Computed values

AgMgAs [F-43m] was studied in HSEsol, where its atomic volume equals 19.6 Å3/atom. In the lab, it shows a volume of 20.25 Å³/atom (diffraction).
Within r2SCAN+rVV10, Sillén-type BiBaO₂Br [Cmcm] is found to have a bulk modulus K of 43 GPa.
Within r2SCAN+rVV10, TaMnO₄ [P-1] is found to have a maximum atomic magnetic moment μ_max of 3.22 μB, a saturation magnetic polarisation Js of 0.00 T and an energetic preference for ferromagnetism over the lowest-lying alternative ordering of -24 meV per magnetic atom.
BaFe2OSe2 [Pmmn] was studied in r2SCAN+rVV10, where its magnetization M equals 0.00 Bohr magnetons per atom.